Simulation summary

| Compound | Space group | Case | Functional | Result | measured |
|---|---|---|---|---|---|
| AgMgGaSe₃ | P2₁ | - | HSE06 | magnetic moment per atom 0.00 Bohr magnetons per atom | - |
| Gd₃B₂N₄ | Immm | - | r²SCAN | bulk modulus 165 GPa | - |
| YCu | Pm-3m | - | RPA on RPBE's orbitals, for r2SCAN+rVV10's lowest face | E_surf (RPA) 1.35 J m-2 | - |
| HfTiInN | P3̄m1 | point defect V_N⁰ | r²SCAN | vacancy-induced Δμ_tot 0.00 μ_B | - |
| La₄Te₃S | R3̄m | - | r2SCAN+rVV10 | mean atomic volume 31.5 Å3/atom | - |
| FeIrO₄ | I4₁md | - | HSE06 | calculated energy gap 0.97 eV | - |
| Ta₂O₅ | Pmmn | - | HSE06 | calculated energy gap 3.85 eV | Ta2O5 (Amm2): band gap 4.0 eV (powder, diffuse reflectance) |
| Sr₇Mg₁₆InO₂₄ | Fmm2 | - | PBE0 | calculated energy gap 1.72 eV | - |